DFT results

| Formula | Space group | Method | Remark | Formation energy [eV atom⁻¹] | experiment |
|---|---|---|---|---|---|
| Pb₂AlTaO₆ | Pmm2 | MS-PBEl | doubtful: it includes the strain energy of another functional's geometry | -2.09 | - |
| MgCu4Al | F-43m | r²SCAN+SOC | - | -0.13 | - |
| Al₇GaC₂O₈ | Cm | DFT-PBEsol | - | -2.18 | - |
| rubidium hexabromotellurate | I4/m | vdW-DF3-opt1 | - | -1.34 | - |
| TaPd₂P₂ | P3̄m1 | DFT (LDA) | - | -0.52 | - |
| BaPt3Si2 | P6/mmm | LAK | doubtful: it includes the strain energy of another functional's geometry | -0.77 | - |
| LuScGa4S8 | C2/m | DFT-HSE06 | - | -1.11 | - |
| CdHg₃S₃Se | R3m | GAM | - | -0.13 | - |
| RbBaBi | P63/mmc | LAK | - | -0.80 | - |
| ZrTiGe₂Sb₂ | P4mm | DFT-HSE06 | - | -0.57 | - |
| Ag₂Bi₂SeTe₃ | C2/m | DFT-HSE06 | - | -0.20 | - |
| SnHf₂S₂Se₄ | C2 | rVV10 | - | -1.01 | - |
| barium metatantalate | P4/mmm | DFT (LDA) | - | -3.32 | - |
| ZnInF6 | R-3 | DFT-r2SCAN | - | -2.29 | - |
| SrAlPt2Sn | I-4m2 | SCAN | - | -1.04 | - |
| TiV₂CN₂ | P3m1 | DFT-PBEsol | - | -0.98 | - |
| Sc₂In₂Se₅S | Cm | r²SCAN+D3(BJ) | - | -1.33 | - |
| CsAgHgSe₂ | I4̄m2 | RPA@r²SCAN | - | -0.64 | - |
| LaZrPd2Sb2 | P-3m1 | DFT-r2SCAN | - | -1.03 | - |
| HfSnTe₄ | I4̄ | DFT-r2SCAN | - | -0.37 | - |
| Ti₃C₂Sn MAX phase | P6₃/mmc | SevenNet-0 (machine-learned potential) | - | -0.87 | - |
| Heusler MgNi₂In | - | RPA@r²SCAN | - | -0.21 | - |
| Zr₂SiN | R3̄m | DFT-PBEsol | - | -1.22 | - |
| BaSrBiVO6 | R3 | SCAN | - | -2.55 | - |
| Sr₂AuAs | Fm3̄m | DFT-r2SCAN | - | -1.11 | - |
| ScRh₃ | P6₃/mmc | DFT-r2SCAN | - | -0.63 | ScRh3 (Pm-3m): formation enthalpy = -207 kJ/mol (give or take 0.015, by direct synthesis calorimetry) |
| Nb₄C₂PS | P6̄m2 | SOGGA11 | - | -1.05 | - |
| CsClI₆ | R3̄m | PET-MAD-S 1.6 (machine-learned potential) | - | -0.68 | - |
| YAu₂Si₂ | I4/mmm | DFT-r2SCAN | - | -0.61 | - |
| NbNS | Immm | DFT-HSE06 | - | -0.74 | - |
| magnesium gallium selenide | R3̄m | vdW-DF3-opt2 | - | -0.76 | - |
| Mg2BeHgZn2TeS5 | P1 | DFT-HSE06 | doubtful: it includes the strain energy of another functional's geometry | -0.96 | - |